Computed values

HSE06 run on Ni2In-type CaH2 (P63/mmc), started as P63/mmc finished: cell parameter a = 3.808 angstrom, c-axis length = 5.349 angstrom, mass density = 2.081 g/cm^3, average nearest-neighbor distance = 2.323 angstrom, shortest distance between calcium and a neighbouring atom = 2.199 angstrom [measured: CaH2 (Pnma): density 1.902 g/cm³ (298 K)]
r²SCAN run on YIrGe₂ (Cmcm), at 9 GPa finished: cell parameter a = 4.020 angstrom, unit-cell parameter b = 16.77 angstrom, c-axis length = 4.304 angstrom, mass density = 9.759 g/cm^3, average nearest-neighbor distance = 2.548 angstrom, minimum first-shell distance around Y = 3.075 angstrom
r²SCAN run on MgAlB₄ (P6/mmm) finished: cell parameter a = 3.029 angstrom, c-axis length = 6.707 angstrom, mass density = 2.946 g/cm^3, average nearest-neighbor distance = 1.974 angstrom [measured: a = 3.044, c = 6.712 Å (16 K, synchrotron X-ray powder diffraction)]
r²SCAN run on Au₂AgIn₂Sn (R3m), -1.2% biaxial strain in the (0001) plane finished: cell parameter a = 4.549 angstrom, c-axis length = 22.95 angstrom, mass density = 10.29 g/cm^3, average nearest-neighbor distance = 2.782 angstrom, minimum first-shell distance around Sn = 2.783 angstrom, longest Sn–X distance (X = first-shell neighbor) = 3.347 angstrom